formula, symmetry, system, method, remark, result, experiment
2H-tin disulfide, "P-3m1, #164", -, rVV10, -, atomic volume 23.6 Å³ per atom, -
As1 Cu3 S4, "P-43m, #215", ε_biax = +2% in the (111) plane, PBEsol, -, "N(E) within ~0.2 eV of E_F 0.365 states/eV per atom; E_strain 6.028 meV atom⁻¹; average in-plane normal stress (+ tensile, − compressive) 2.631 GPa", -
Ag4 Al2 La1, "I4/mmm, #139", -, PET-OMat-S (machine-learned potential), -, VRH shear modulus G 27.45 GPa; modulus of elasticity (Hill average) 73.87 GPa; C11 119.8 GPa; C12 75.81 GPa; C13 40.52 GPa; C33 163.7 GPa, -
hexagonal molybdenum phosphide, -, -, optB88-vdW, without LO-TO splitting, highest-frequency Γ mode without LO–TO splitting 392 cm⁻¹, "highest zone-centre phonon = 409 cm⁻¹ (single crystal, Raman at room temperature)"